{"compound": "Sc2YAlO6", "space_group": "R-3", "method": "DFT-PBEsol", "c33 [GPa]": 231.2, "c44 [GPa]": 59.61, "isotropic Poisson ratio (VRH)": 0.274, "polycrystalline longitudinal sound velocity [km/s]": 7.903, "transverse sound velocity vt of the polycrystalline aggregate [km/s]": 4.411, "θD^el [K]": 644.5}
{"compound": "InGaBi2", "space_group": "I-42d", "method": "r²SCAN+SOC", "DOS near EF (about ±0.2 eV) [states/eV per atom]": 0.100}
{"compound": "HgO2", "space_group": "Pa-3", "system": "at 15 GPa", "method": "DFT (LDA)", "minimum optical phonon frequency ω_min at the Γ point (imaginary modes negative) [cm^-1]": -39.90}
{"compound": "A-type yttrium sesquioxide", "space_group": "P-3m1, No. 164", "system": "(0001) biaxial strain, ε = +0.8%", "method": "mBEEF", "volume [Å3/atom]": 13.8, "lab value": "unstrained Y2O3 (Ia-3): volume = 14.87 Å³/atom (diffraction)"}
{"compound": "CdRb2F2Cl2", "space_group": "I4/mmm, No. 139", "system": "under 3 GPa", "method": "DFT-PBEsol", "remark": "without LO-TO splitting", "highest phonon wavenumber at q = 0 (without LO–TO splitting) [cm^-1]": 375}
{"compound": "Al6NiCo3Ti2", "space_group": "I4mm, No. 107", "system": "under 6 GPa", "method": "DFT-HSE06", "calculated energy gap [eV]": 0.00}
{"compound": "CsKSb2SSe3", "space_group": "P1", "system": "-2.25% biaxial strain in the (001) plane", "method": "DFT-HSE06", "calculated energy gap [eV]": 2.26}
{"compound": "AlCoRu", "space_group": "Cmcm, No. 63", "system": "+1.6% biaxial (001) strain at constant perpendicular cell length", "method": "DFT-r2SCAN", "⟨dNN⟩ [Å]": 2.486, "min. Co–1NN distance [Å]": 2.487, "longest Co bond length in the first coordination shell [Å]": 3.013}